DFT results

Si₂H₇N₃O₂ (space group P-1, triclinic) was studied in HSE06+D3(BJ) (remark: doubtful), where its hole mass (harmonic mean over directions) equals 3.201 m_e.

ordered ZnPb₂I₅.₅Br₀.₅ (space group Pm, monoclinic) was studied in r2SCAN+rVV10, where its hole mass (harmonic mean over directions) equals 1.335 m_e.

C₁₀H₅ClO₃ (space group P-1, triclinic) was studied in r2SCAN+D3(BJ)-ATM (remark: doubtful), where its hole mass (harmonic mean over directions) equals 6.578 m_e.

Ga₄P₃Bi (space group I-42m, tetragonal) was studied in GLLB-SC, where its hole mass (harmonic mean over directions) equals 0.149 m_e.

A 2D sheet of ScGeBiTe₄ (strained +1.5% along both in-plane axes) was studied in mTASK, where its hole mass (harmonic mean over directions) equals 0.540 m_e.

Within r2SCAN+rVV10, Sn₄H₈N₂S₂ (space group C2/c, monoclinic) is found to have a hole mass (harmonic mean over directions) of 2.446 m_e.

A sheet of Sn2SeTe was studied in vdW-DF3-opt2, where its hole mass (harmonic mean over directions) equals 0.125 m_e.

CaV₂O₆ (space group C2/m, monoclinic) (-1.5% strain along the [010] axis, no transverse cell relaxation) was studied in DFT-r2SCAN (remark: doubtful), where its hole mass (harmonic mean over directions) equals 3.362 m_e.

Y₂Zr₂O₇ (space group C2/m, monoclinic) was studied in optB88-vdW (remark: doubtful), where its hole mass (harmonic mean over directions) equals 1.758 m_e.

ordered Sr₀.₅Ca₀.₅Sn₂O₅ (space group P1, triclinic) was studied in DFT-PBEsol (remark: doubtful), where its hole mass (harmonic mean over directions) equals 2.613 m_e.

BiS₂ (space group C2/c, monoclinic) was studied in DFT-r2SCAN (remark: doubtful), where its hole mass (harmonic mean over directions) equals 0.561 m_e.

Yb4Bi2O (space group I4/mmm) was studied in r2SCAN+D4 (remark: 4f levels left out), where its hole mass (harmonic mean over directions) equals 0.170 m_e and its median energy of the optical transitions equals 3.719 eV.

Ba₂CdO₃ (space group I4/mmm, tetragonal) (constrained to the Sr₂CdO₃ lattice) was studied in DFT-r2SCAN (remark: doubtful), where its hole mass (harmonic mean over directions) equals 0.891 m_e.

Experimentally, WSe2 (single layer, P63/mmc) has a hole mass of 0.54 m_e (monolayer, film, ARPES). WSe₂ (space group P-6m2, hexagonal) was studied in AK13 (remark: doubtful), where its hole mass (harmonic mean over directions) equals 0.660 m_e.

Within PBEsol+D3(BJ), chalcopyrite AgAlS2 (space group I-42d) (+1.5% shear strain between [110] and [001]) (remark: doubtful) is found to have a hole mass (harmonic mean over directions) of 1.198 m_e.

Within MGGAC, ordered In₀.₅Al₀.₅P₀.₅As₀.₅ (space group P3m1, trigonal) (ε_[1-100] = +3%, uniaxial) is found to have a hole mass (harmonic mean over directions) of 0.319 m_e.

FeC₄O₄ (space group Ibam, orthorhombic) (ε_[100] = -1%, uniaxial) was studied in r2SCAN+rVV10, where its hole mass (harmonic mean over directions) equals 2.744 m_e, its energy relative to the unstrained cell equals 0.268 meV/atom and its uniaxial stress, positive in tension equals -0.283 GPa.

Within DFT-HSE06, RbIBr (space group Cm, monoclinic) (constrained to the CsIBr lattice) (remark: doubtful) is found to have a hole mass (harmonic mean over directions) of 0.361 m_e.

C₁₂O₁₂Ru₄S₄ (space group I-43m, cubic) (at 3 gigapascals) was studied in DFT-HSE06 (remark: doubtful), where its hole mass (harmonic mean over directions) equals 4.795 m_e.

MgSnN₂ (space group R-3m, rhombohedral) was studied in mTASK, where its hole mass (harmonic mean over directions) equals 0.895 m_e.

LuBiO₃ (space group R3c, rhombohedral) was studied in DFT-HSE06 (remark: doubtful), where its hole mass (harmonic mean over directions) equals 4.890 m_e.

Within DFT-PBEsol, YSc2GaN4 (space group Pmmm) is found to have a hole mass (harmonic mean over directions) of 0.347 m_e, a shear modulus (Hill average) of 115.8 GPa, a Young's modulus (Hill average) of 290.7 GPa, a Poisson's ratio (Hill average) of 0.255 and a longitudinal speed of sound in a polycrystal of 8.041 km/s.

Within GLLB-SC, ordered Mg₀.₈Zn₀.₂S₀.₂Se₀.₈ (space group P1, triclinic) is found to have a hole mass (harmonic mean over directions) of 0.607 m_e.

Within DFT-r2SCAN, InGaS₃ (space group P6₁, hexagonal) (-4.5% strain along the [0001] axis, no transverse cell relaxation) is found to have a hole mass (harmonic mean over directions) of 1.555 m_e, an energy relative to the unstrained cell of 11.30 meV/atom and a uniaxial stress, positive in tension of -3.373 GPa.